Computed values

We ran PBE on zinc-blende FeN [F-43m] (-1.2% biaxial strain in the (001) plane) and found that its calculated band gap is 0.00 eV.
We ran PBE on Fe5Co2Ni3 [P2/m] and found that its average DOS within approximately ±0.2 eV of the Fermi level is 0.950 states/eV per atom, its spin polarization around the Fermi energy is -39.90 % and its maximum site-projected spin moment is 2.550 μ_B.
When lead indium tantalate [I4/m] is calculated with LAK, the harmonic mean of the directional hole effective masses is 1.069 m0.
When Al2NP [Ima2] is calculated with r2SCAN, the bulk modulus K is 121 GPa.
When LaAg [Pm-3m] is calculated with PBEsol, the average DOS within approximately ±0.2 eV of the Fermi level is 1.054 states/eV per atom, the average Fermi velocity is 4.753 10⁵ m/s and the melting point is 1134 K. In the lab, LaAg (Pm-3m) shows a melting point of 835 °C.
We ran PBE on W3PtSi5 [Imm2] (in the W3GeSi5 lattice) and found that its ⟨dNN⟩ is 2.587 Å and its average Pt-site bond length (10 nearest neighbors) is 2.673 Å.
We ran PBE on a sheet of GeSe (+1.5% biaxial strain in its plane) and found that its EA is 3.50 eV.
When AlCu [P2_1/m] ((010)-plane biaxial strain: +1%) is calculated with PBEsol, the calculated band gap is 0.00 eV. As measured, unstrained AlCu (body-centered orthorhombic) has a band gap of 0 eV (metallic, no gap).
We ran PBEsol on WMoO6 [Cmmm] (remark: doubtful: the gap is so narrow that the bands may be inverted) and found that its effective mass of electrons is 0.22 m0.
We ran PET-MAD-S 1.6 (machine-learned potential) on 2H-silicon carbide [P6_3mc] ((10-10)-plane biaxial strain: -1.2%) and found that its mean atomic volume is 10.2 Å³ per atom. In experiments on unstrained SiC (P63mc), the volume is 10.34 Å³/atom (diffraction).
When HZO [P2_1] ((010)-plane biaxial strain: +1.5%) is calculated with MACE-MPA-0 (machine-learned potential), the mean atomic volume is 11.8 Å³ per atom.
We ran GLLB-SC on GeSi3C4 [P3m1] (-1.5% strain applied along the [0001] axis) and found that its harmonic mean of the directional hole effective masses is 0.521 m0.
When GeSi11 [P-4m2] ((001)-plane biaxial strain: +2.4%) is calculated with PBE, the energy relative to the unstrained structure is 11.60 meV per atom and the ⟨σ∥⟩ (tension positive) is 3.657 GPa.
When Cs2KInI6 [Fm-3m] ((001)-plane biaxial strain: -1.2%) is calculated with PBEsol, the calculated band gap is 1.30 eV.
When LiAgGa2Si2 [P-3m1] is calculated with PBE, the density ρ is 4.805 g/cm3 and the ⟨dNN⟩ is 2.578 Å.
When InBSb2 [R3m] (P = 4.5 GPa) is calculated with r2SCAN, the average DOS within approximately ±0.2 eV of the Fermi level is 0.188 states/eV per atom and the average Fermi velocity is 4.525 10⁵ m/s.
We ran PBE on YScAuGa [P-43m] (P = 6 GPa) and found that its calculated band gap is 0.00 eV.
We ran PBEsol on half-Heusler TiFeSb and found that its Debye temperature (elastic) is 339.0 K.
When In3Ga2P4As [R3m] (-0.75% uniaxial strain along [0001]) is calculated with PBE, the avg. transverse strain εT is 0.161 %.
We ran SevenNet-l3i5 (machine-learned potential) on SrAl2ZrO6 [P4/mmm] and found that its bulk modulus K is 188 GPa.
When CrTiCN [R3m] (under biaxial strain of +2% in the (0001) plane, other dimensions fixed) is calculated with WC (remark: not the ground state), the average DOS within approximately ±0.2 eV of the Fermi level is 0.657 states/eV per atom, the average Fermi velocity is 2.729 10⁵ m/s, the spin polarization around the Fermi energy is 43.32 % and the maximum site-projected spin moment is 1.810 μ_B.
We ran PBE on rutile MgF2 [P42/mnm] and found that its effective mass of electrons is 0.53 m0.
We ran revPBE+D3 on MgSn5O6 [P4mm] (under biaxial strain of +2.4% in the (001) plane, other dimensions fixed) and found that its calculated band gap is 0.87 eV.
We ran optB88-vdW on WMoTe4 [P-6m2] and found that its E_form is -0.12 eV per atom.
We ran PBEsol on Sr2TiHfO6 [I4/m] (remark: doubtful) and found that its harmonic mean of the directional hole effective masses is 1.825 m0.
We ran PBEsol on Ag2NiSn [Pmm2] and found that its average DOS within approximately ±0.2 eV of the Fermi level is 0.482 states/eV per atom.
When VMnAlC [P-6m2] is calculated with r2SCAN, the magnetic moment is 0.67 μB per atom.
We ran MACE-MPA-0 (machine-learned potential) on Ta5Nb5Si6 [I-4] and found that its shear modulus (VRH average) is 133.7 GPa, its polycrystalline Young's modulus (Hill) is 342.2 GPa, its second-order elastic constant C11 is 460.3 GPa, its second-order elastic constant C12 is 140.0 GPa, its second-order elastic constant C13 is 187.0 GPa and its second-order elastic constant C33 is 381.3 GPa.
We ran MACE-MPA-0+D3(BJ) (machine-learned potential) on MgSiSb2O8 [Amm2] and found that its lowest ω_opt(Γ) (< 0 if imaginary) is 72.56 cm-1.
We ran rSCAN on Sr3Sc3In2C2 [P-4m2] (remark: doubtful: it includes the strain energy of another functional's geometry) and found that its E_form is -0.19 eV per atom.
We ran LDA on Ba2LaAl3O9 [P-3m1] (remark: doubtful) and found that its average DOS within approximately ±0.4 eV of the Fermi level is 0.543 states/eV per atom.
We ran rigid-ion Morse (force field) on SnGe2O6 [C2] ((010)-plane biaxial strain: -2%) and found that its mean atomic volume is 17.4 Å³ per atom.